First-principles data

CdHfN₂ (R3̄m), ε_biax = -1.6% in the (0001) plane / PET-OMat-S (machine-learned potential) / mean atomic volume: 12.6 Å3/atom
Pt2SnPdSe8 (P-1) / HSE06+D3(BJ) / mean atomic volume: 20.3 Å3/atom
AgGaSe₂ (R3̄m) / hybrid DFT (HSE06) / mean atomic volume: 20.4 Å3/atom; vs experiment: AgGaSe2 (I-42d): volume = 24.26 Å³/atom (diffraction)
Al3BP3As (Pmm2), -1% biaxial strain in the (001) plane / DFT-PBEsol / mean atomic volume: 18.3 Å3/atom
RbNaMg₂As₂ (P4mm) / vdW-DF2 / mean atomic volume: 28.5 Å3/atom
Y₆Sb₃AsSe₂ (C2) / PET-OMat-S (machine-learned potential) / mean atomic volume: 27.1 Å3/atom
YCuIn (C2/m) / vdW-DF2 / mean atomic volume: 23.5 Å3/atom
Cu₂CdIn₂Se₃S₂ (Cm) / DFT (r2SCAN) / mean atomic volume: 23.9 Å3/atom
SrAlZn₂Si₂ (P3̄m1) / PET-OMat-S (machine-learned potential) / mean atomic volume: 19.5 Å3/atom
AgGaO₂ (C2/m) / PET-OMAD-S (machine-learned potential) / mean atomic volume: 11.9 Å3/atom; vs experiment: AgGaO2 (Pna21): volume = 13.59 Å³/atom (293 K, diffraction)
stannite Cu₂HgGeTe₄ (I4̄2m) / hybrid DFT (HSE06) / mean atomic volume: 28.8 Å3/atom
Rh₂AgZn₃ (P4/mmm) / DFT (LDA) / mean atomic volume: 13.3 Å3/atom
Zr₄Si₃GeTe₂Se₂ (Fmm2) / SG4 (remark: doubtful: it relaxed to a cell whose proportions differ from the given one's by over 8%) / mean atomic volume: 19.4 Å3/atom
Ca₄Au₂AsP (P2/m) / DFT (r2SCAN) / mean atomic volume: 27.1 Å3/atom
AgCNS (R3m) / PET-OMAD-S (machine-learned potential) / mean atomic volume: 21.7 Å3/atom; vs experiment: AgCNS (C2/c): volume = 17.71 Å³/atom (diffraction)
AgZn₂GaSe₄ (I4̄2m), uniaxial strain ∥ [110]: +1.2% / r2SCAN+D4 / mean atomic volume: 23.6 Å3/atom